According to r²SCAN0, MnGeP2 [I-42d] has a calculated smallest direct gap of 3.21 eV.

According to RPBE, PtSe2 [P-3m1, No. 164] (remark: it relaxed far from the starting structure; the highest of several in any direction) has a Γ-point LO phonon wavenumber of 219 1/cm.

At the LC-ωPBE level, chalcopyrite AgInS2 [I-42d] (on the r2SCAN structure) shows a calculated smallest direct gap of 6.27 eV. In experiments on it, the band gap is 1.9 eV (chalcopyrite, 298 K, low-temperature form).

According to DD-r²SCANH with spin-orbit coupling, Se3Zr [P21/m, No. 11] (structure relaxed with r2SCAN+rVV10) has a calculated energy band gap of 1.1 eV. In the lab, it shows an optical gap of 1.25 eV (Se3Zr type).

At the B3LYP level, B6Yb [Pm-3m, No. 221] shows a calculated energy band gap of 0.4 eV. In the lab, B6Yb (Pm-3m) shows a band gap of 0.3 eV (approximate, between B 2p valence and Yb 5d conduction states).

According to r²SCANh, CsCl-type RuSc has an atomic volume of 16 Å3/atom. In the lab, it shows a volume of 16.43 Å³/atom (diffraction).

At the revTPSS level, Ti4Ni2O [Fd-3m] shows a ΔHf of -1.1 eV atom⁻¹.

At the revPBE+D3 level, CaMg2Bi2 [P-3m1] shows an atomic volume of 29 Å3/atom. As measured, CaMg2Bi2 (P-3m1) has a volume of 29.76 Å³/atom (diffraction).

At the RPBE level, D03 Fe3Ga (remark: from a calculation that gave no moduli) shows an elastic constant C11 of 104 GPa, an elastic constant C12 of 142 GPa, an elastic constant C13 of 142 GPa, an elastic constant C33 of 104 GPa, an elastic constant C44 of 110 GPa and an elastic constant C66 of 110 GPa.

According to vdW-DF2, FeB-type SiTh has a lattice parameter along the a axis of 7.996 Å, a b-axis lattice constant of 4.404 Å and a c lattice constant of 6.047 Å. In experiments on it, a = 7.88, b = 4.15, c = 5.89 Å (diffraction, on the paper's own axes).

According to LAK, linnaeite (Co3S4) has a ΔHf of -0.5 eV atom⁻¹. In the lab, it shows a formation enthalpy of -359.2 kJ/mol, or -0.5318 eV/atom (298 K).

According to optB86b-vdW, cubic NZr has a ΔHf of -2.0 eV atom⁻¹. Measurements on NZr (Fm-3m) find a formation enthalpy of -87 kcal/mol (298 K).